crystal & symmetry & system & measured & method & remark & result \\
\hline
Pd2Si & Fm-3m & - & Pd2Si (P-62m): formation enthalpy = -240 kJ/mol (298 K) & r²SCAN & - & energy of formation -0.6 eV per atom \\
InTe & Fm$\bar{3}$m, #225 & -1% biaxial strain in the (111) plane & - & r²SCAN & doubtful & energy relative to the unstrained cell 1.275 meV/atom \\
Al2La & Fd-3m & on the lattice of Mg2La & - & r²SCAN & - & density of states within about 0.2 eV of the Fermi level 0.694 states/eV per atom \\
face-centered cubic Pt & - & at 2.5 GPa & - & GGA-PBE & - & density of states within about 0.2 eV of the Fermi level 1.756 states/eV per atom; mean Fermi velocity 4.354 10⁵ m/s \\
zinc-blende SiGe & F$\bar{4}$3m, #216 & - & - & GFN1-xTB (tight binding) & - & volume 23 Å³ per atom \\
perovskite KMgF3 & Pm-3m & - & - & r²SCAN & doubtful & hole mass (harmonic mean over directions) 2.503 m_e \\
α-quartz SiO2 & P3121 & +1% biaxial strain in the (0001) plane & unstrained SiO2 (P3221): volume = 12.58 Å³/atom (298 K, diffraction) & non-SCC DFTB (tight binding) & - & volume 13 Å³ per atom \\
griceite (LiF) & - & +1% uniaxial strain along [001] & unstrained LiF (Fm-3m): band gap = 14.2 eV (single crystal, direct) & r²SCAN & - & theoretical band gap 10.6 eV \\